{"compound": "Y2C3", "space_group": "I-43d", "method": "PET-OMat-S (machine-learned potential)", "atomic volume [Å^3/atom]": 14.0}
{"compound": "InTiO3", "space_group": "Pm-3m", "method": "r²SCAN", "atomic volume [Å^3/atom]": 11.7}
{"compound": "Li2TaPO6", "space_group": "R-3", "method": "SevenNet-0 (machine-learned potential)", "atomic volume [Å^3/atom]": 9.1}
{"compound": "tungsten niobium vanadium silicide WNbVSi6", "space_group": "P2", "system": "-2.4% [001] uniaxial strain", "method": "SevenNet-l3i5 (machine-learned potential)", "atomic volume [Å^3/atom]": 13.7}
{"compound": "cadmium mercury sulfide CdHg4S5", "space_group": "R3m", "system": "(0001) plane strained biaxially by -1.6%", "method": "SevenNet-l3i5 (machine-learned potential)", "atomic volume [Å^3/atom]": 26.5}
{"compound": "Mo4SSe7", "space_group": "P3m1", "method": "MACE-MPA-0+D3(BJ) (machine-learned potential)", "atomic volume [Å^3/atom]": 20.0}
{"compound": "InGaSbAs", "space_group": "R3m", "method": "r²SCAN", "atomic volume [Å^3/atom]": 28.9}
{"compound": "yttrium aluminum oxide YAlO3", "space_group": "R-3c", "method": "PBEsol", "atomic volume [Å^3/atom]": 10.1, "expt.": "YAlO3 (P63/mmc): volume = 12.34 Å³/atom (diffraction)"}
{"compound": "IrCo2NiAl4 intermetallic", "space_group": "Pmm2", "method": "PBEsol", "atomic volume [Å^3/atom]": 12.0}
{"compound": "Si2GeSn", "space_group": "P-4m2", "system": "-3% uniaxial strain along [001]", "method": "MACE-MPA-0 (machine-learned potential)", "atomic volume [Å^3/atom]": 24.4}
{"compound": "Ge3Sn2SiN8", "space_group": "Pm", "system": "+2% [100] uniaxial strain", "method": "PBEsol", "atomic volume [Å^3/atom]": 13.4}
{"compound": "AuCuSn2 intermetallic", "space_group": "Imm2", "system": "(010) plane strained biaxially by +2%", "method": "PBEsol", "atomic volume [Å^3/atom]": 21.0}